At the LDA level, a 2D sheet of Al1 In1 Se1 Te1 (remark: doubtful) shows an ionization potential of 5.4 eV.

At the PBE level, a (10-10)-oriented intermetallic LiAg surface (space group R-3m, rhombohedral) (d_slab = 5.9 Å) shows a mean NN distance of 2.702 angstrom, a height difference between the highest and lowest nuclei in the film of 5.056 angstrom and a smallest interatomic separation of 2.623 angstrom.

At the r2SCAN level, a (0001)-oriented intermetallic Li3Al2 surface (space group R-3m, rhombohedral) (d_slab = 9.4 Å) (remark: doubtful: it includes the strain energy of another functional's geometry) shows a γ_surf of 2.0 J m-2.

At the PBE level, a (110)-oriented ordered Hf0.5Ti0.5Si2 surface (space group F222, orthorhombic) (d_slab = 6.4 Å) shows a γ_surf of 2.1 J m-2.

According to PBE+D3(BJ), a 2D sheet of Bi1 Sb1 Se2 Te1 (space group R3m, rhombohedral) (2-layer) has an energy of cleavage of 0.4 J m-2.

According to rVV10, PbMg2I3Br3 (space group Pm) (remark: doubtful: it includes the strain energy of another functional's geometry) has a formation energy from the elements of -1.4 eV/atom.

According to PBE, a (001)-oriented rock salt NaF surface (space group Fm-3m, cubic) (d_slab = 4.5 Å) has an EA of 1.1 eV.

According to PBE+D3(BJ), a 2D sheet of 4Hb-TaSe2 (space group P6_3/mmc, hexagonal) (1 monolayer) has a mean NN distance of 2.600 angstrom, a thickness between the outermost atoms of 3.334 angstrom and a lattice parameter a of 3.456 angstrom.

According to vdW-DF-C09, a neutral S-on-Pt antisite defect (SPt) in SnPtS4 (tin platinum sulfide) (space group Imma, orthorhombic) (24-atom cell, chemical potentials of the pure elements) has a formation energy E_f of 2.0 eV.

At the HSE06@PBE level, WZ InP shows a calculated direct band gap of 1.159 eV. Measurements on InP (P63mc) find a band gap of 1.42 eV (nanostructure, 300 K, photoluminescence).

According to PBE, the (10-10) surface of wurtzite AlN (space group P63mc) (13.5 Å film) has a mean NN distance of 1.859 angstrom, a height difference between the highest and lowest nuclei in the film of 11.64 angstrom and a smallest interatomic separation of 1.775 angstrom.

At the LDA level, a (110)-oriented cubic BAs surface (d_slab = 5.1 Å) shows a calculated energy gap of 0.0 eV. In the lab, BAs (cubic, F-43m) shows a band gap of 2.1 eV (single crystal, (110) face, approximate, interior of cleaved surface, p-type, possible tip-induced band bending, scanning tunnelling spectroscopy).

At the PET-MAD-S 1.6 (machine-learned potential) level, Ge substituting for P in Ga3NPAs (space group P3m1) (1 in 4) shows an energy of substitution of 1.9 eV.

According to PBEsol, NbTiO4 (niobium titanium oxide) (space group Cmmm, orthorhombic) has a cell volume per atom of 11 Å³ per atom.

According to MACE-MPA-0 (machine-learned potential), Mg2 Na4 S3 Se1 (space group Fmm2, orthorhombic) has a cell volume per atom of 26 Å³ per atom.

According to LDA, rhombohedral Sb (space group R-3m, rhombohedral) has a cell volume per atom of 29 Å³ per atom. Measurements on Sb (R-3m) find a volume of 30.14 Å³/atom (diffraction).

At the PBE+D3(BJ) level, Hf1 S2 Se2 Ti1 (space group P-3m1, trigonal) (remark: doubtful) shows a density of states N(E) averaged over approximately E_F ± 0.4 eV of 0.247 states/eV per atom.

At the PBEsol level, Hf-site Nb (NbHf) in Ba2HfZrO6 (barium hafnium zirconium oxide) (space group P4/mmm, tetragonal) (1/4 substitution) shows an energy of substitution of 2.8 eV.

At the PBE level, α-AuTi3 shows a density of states N(E) averaged over approximately E_F ± 0.2 eV of 1.651 states/eV per atom.

At the PET-OMat-S (machine-learned potential) level, the (100) face of HfNi2Si2 (hafnium nickel silicide) (space group I4/mmm, tetragonal) (d_slab = 9.3 Å) shows a γ_surf of 2.1 J m-2.

At the PBE level, the (010) surface of TiMoAl6 (space group C2/m) (3.8 Å film) shows a mean NN distance of 2.622 angstrom, a height difference between the highest and lowest nuclei in the film of 1.959 angstrom and a smallest interatomic separation of 2.567 angstrom.

At the PBE level, a (11-20)-oriented Bi1 In2 Sb1 surface (space group R3m, rhombohedral) (d_slab = 4.8 Å) shows a calculated direct band gap of 1.200 eV.

According to r2SCAN, HfSn3O8 (hafnium tin oxide) (space group Pmmm, orthorhombic) has a lattice parameter a of 3.202 angstrom, a lattice parameter b of 6.755 angstrom and a lattice parameter c of 6.782 angstrom.

According to PBE, a neutral C vacancy (VC) in C3 Hf4 N1 (space group Pm-3m, cubic) (32 atoms/cell) has a density of states N(E) averaged over approximately E_F ± 0.4 eV of 0.200 states/eV per atom.